{"compound": "wurtzite MgTe", "space_group": "P63mc", "method": "PBE+SOC", "computed band gap [eV]": 2.1, "expt.": "band gap 3.49 eV (β, wurtzite, direct)"}
{"compound": "In3BP4", "space_group": "P-43m", "system": "at 2 GPa", "method": "HSE06@PBE", "computed band gap [eV]": 1.1}
{"compound": "T2-V5B2Si", "system": "-2% [001] uniaxial strain", "method": "r²SCAN", "computed band gap [eV]": 0.0}
{"compound": "A-type Sc2O3", "method": "HSE", "computed band gap [eV]": 5.2, "expt.": "Sc2O3 (cubic, Ia-3): band gap 6.0 eV"}
{"compound": "ordered Hf0.5Ti0.5SiO4", "space_group": "Pmmm", "method": "r2SCANh", "computed band gap [eV]": 2.9}
{"compound": "BaClI", "space_group": "F-43m", "system": "on the lattice of SrClI", "method": "HSE06@PBE", "computed band gap [eV]": 5.5}
{"compound": "MoW2Si6", "space_group": "C222", "system": "-1% (001) biaxial strain", "method": "GGA-PBEsol", "computed band gap [eV]": 0.0}
{"compound": "Hf3Si3N8", "space_group": "R3", "method": "HSE06@PBE", "computed band gap [eV]": 4.0}
{"compound": "antifluorite Rb2Se", "method": "GW (G0W0 from PBE)", "computed band gap [eV]": 3.3}
{"compound": "Mn2Sc2Ca4O11", "space_group": "P4/mmm", "system": "with the lattice vectors of Ca4Al2Mn2O11", "method": "HSEsol", "computed band gap [eV]": 2.1}
{"compound": "MgGeZnO3", "space_group": "P3m1", "system": "with the lattice vectors of MgCdZnO3", "method": "PBE0", "computed band gap [eV]": 2.3}
{"compound": "ordered Ge0.5Si0.5O2", "space_group": "Cmmm", "method": "HSE06@PBE", "computed band gap [eV]": 4.6}
{"compound": "chalcopyrite MgSiAs2", "space_group": "I-42d", "method": "HSE06@PBE", "computed band gap [eV]": 1.8, "expt.": "band gap 1.83 eV"}
{"compound": "ordered Hf0.5Zr0.5O2", "space_group": "P-4m2", "system": "+3.6% (001) biaxial strain", "method": "GW (G0W0 from PBE)", "computed band gap [eV]": 5.0}
{"compound": "ordered NbW0.5Mo0.5", "space_group": "Pmm2", "system": "at 12 GPa", "method": "WC", "computed band gap [eV]": 0.0}
{"compound": "Bi2Mg2Ca", "space_group": "P-3m1", "method": "GW (G0W0 from PBE)", "computed band gap [eV]": 1.1}